HgCdRb2F6 (Fm-3m, cubic)
functional: DFT (PBE)
ΔE_f: -2.20 eV per atom

Al6GaInAs8 (Imm2, orthorhombic)
functional: DFT (PBEsol)
ΔE_f: -0.38 eV per atom

Mo2NbTaSe8, 2D sheet
functional: DFT (PBE)
WF: 5.45 eV

alpha-MoO3 (Pnma), sheet, 1 layer
functional: PBE0@PBE
calculated min. direct gap: 4.997 eV
experiment: MoO3 (orthorhombic alpha-MoO3, Pnma): smallest direct gap 3.2 eV (nanostructure, diffuse reflectance spectroscopy)

(10-10)-oriented NiCo surface (R-3m, rhombohedral), 4.2 Å slab
functional: EAM (force field)
γ_surf: 2.14 J/m^2

rock-salt strontium sulphide (Fm-3m, cubic)
functional: DFT (r2SCAN)
a-axis lattice constant: 6.047 Å
density: 3.596 g/cm3
average nearest-neighbor distance ⟨d_NN⟩: 3.023 Å
smallest interatomic separation: 3.023 Å
experiment: a = 6.02 Å (298 K), density 3.7 g/cm³ (NaCl type)

Ga2Zr3 (P4/mbm, tetragonal)
functional: DFT (PBE)
volume: 20.1 Å³ per atom
experiment: volume 19.94 Å³/atom (diffraction)

InGaAlN3 (Cm), (010) surface, 4.9 Å film
functional: DFT (PBEsol)
calculated min. direct gap: 0.773 eV